{"compound": "O5Sr2W", "space_group": "Pnma, No. 62", "method": "HSE06", "E_f [eV atom⁻¹]": -2.66}
{"compound": "ClF3Si", "space_group": "Cmc21, No. 36", "method": "r²SCAN+rVV10", "E_f [eV atom⁻¹]": -2.92}
{"compound": "BN3Zr4", "space_group": "Pm-3m, No. 221", "method": "r²SCAN", "E_f [eV atom⁻¹]": -1.67}
{"compound": "α-Si3Ta5", "space_group": "I4/mcm, No. 140", "method": "PBEsol", "E_f [eV atom⁻¹]": -0.67, "expt.": "formation enthalpy -335 kJ/mol (298 K)"}
{"compound": "K5AgI4", "space_group": "I4/mmm", "method": "r²SCAN", "E_f [eV atom⁻¹]": -1.32}
{"compound": "AsSY2", "space_group": "R-3m, No. 166", "method": "r²SCAN", "E_f [eV atom⁻¹]": -2.08}
{"compound": "Ag2Ga2Te3S", "space_group": "C2", "method": "r²SCAN", "E_f [eV atom⁻¹]": -0.39}
{"compound": "BaSc2Te4", "space_group": "Pnma, No. 62", "method": "r²SCAN+rVV10", "E_f [eV atom⁻¹]": -1.67}
{"compound": "Cd4S3Te", "space_group": "Pmn21, No. 31", "method": "r²SCAN+rVV10", "E_f [eV atom⁻¹]": -0.70}
{"compound": "Pt3Si", "space_group": "C2/m", "method": "r²SCAN", "E_f [eV atom⁻¹]": -0.53, "expt.": "Pt3Si (phase not stated): formation enthalpy -210.9 kJ/mol"}
{"compound": "NiP3", "space_group": "Im-3", "method": "r²SCAN", "E_f [eV atom⁻¹]": -0.33, "expt.": "formation enthalpy -48 kcal/mol, or -0.52 eV/atom (298 K)"}
{"compound": "orthorhombic LiMnO2", "method": "r²SCAN+U", "E_f [eV atom⁻¹]": -2.17, "expt.": "formation enthalpy -839.4 kJ/mol (powder, 300 K)"}
{"compound": "BiFeMnO6Sr", "space_group": "R3, No. 146", "method": "r²SCAN", "E_f [eV atom⁻¹]": -2.04}
{"compound": "Sr(SCN)2", "space_group": "C2/c", "method": "r²SCAN", "E_f [eV atom⁻¹]": -0.56}
{"compound": "La3SiSn", "space_group": "Cmmm, No. 65", "method": "r²SCAN", "E_f [eV atom⁻¹]": -0.76}
{"compound": "NiO3V", "space_group": "P-1, No. 2", "method": "r²SCAN+U", "E_f [eV atom⁻¹]": -1.98}
{"compound": "OsPr", "space_group": "Pnma, No. 62", "method": "r²SCAN", "E_f [eV atom⁻¹]": -0.07}
{"compound": "Hf3SiO8", "space_group": "P-43m", "method": "r²SCAN0", "E_f [eV atom⁻¹]": -3.63}
{"compound": "Cu4Te3S", "space_group": "Pmm2", "method": "r²SCAN+rVV10", "E_f [eV atom⁻¹]": -0.10}
{"compound": "CaNi4P3", "space_group": "Pnma, No. 62", "method": "r²SCAN", "E_f [eV atom⁻¹]": -0.73}
{"compound": "Ba2Ir3O8", "space_group": "C2/m, No. 12", "method": "r²SCAN", "E_f [eV atom⁻¹]": -1.58}
{"compound": "F6NiPt", "space_group": "R-3, No. 148", "method": "r²SCAN+U", "E_f [eV atom⁻¹]": -1.86}
{"compound": "Cu2Al2Se3S", "space_group": "C2", "method": "r²SCAN", "E_f [eV atom⁻¹]": -0.80}
{"compound": "Cl3K7O2", "space_group": "I4/mmm, No. 139", "method": "r²SCAN+rVV10", "E_f [eV atom⁻¹]": -1.72}
{"compound": "Ag4K2S3", "space_group": "C2/m, No. 12", "method": "HSE06", "E_f [eV atom⁻¹]": -0.57}
{"compound": "CoGa4Al", "space_group": "I4/mcm", "method": "PBEsol", "E_f [eV atom⁻¹]": -0.22}
{"compound": "GeLu", "space_group": "Cmcm, No. 63", "method": "r²SCAN", "E_f [eV atom⁻¹]": -0.88}
{"compound": "NaAlO2", "space_group": "Fd-3m", "method": "r²SCAN", "E_f [eV atom⁻¹]": -2.50, "expt.": "NaAlO2 (Pna21): formation enthalpy -1137.3 kJ/mol (298 K)"}
{"compound": "C3PbZr4", "space_group": "R-3m, No. 166", "method": "r²SCAN", "E_f [eV atom⁻¹]": -0.90}
{"compound": "CdCu2S3SiTe", "space_group": "Cm, No. 8", "method": "r²SCAN", "E_f [eV atom⁻¹]": -0.50}
{"compound": "BaHf(BO3)2", "space_group": "R-3c", "method": "r²SCAN", "E_f [eV atom⁻¹]": -3.21}
{"compound": "MnPt5", "space_group": "Cmmm, No. 65", "method": "r²SCAN", "E_f [eV atom⁻¹]": -0.36}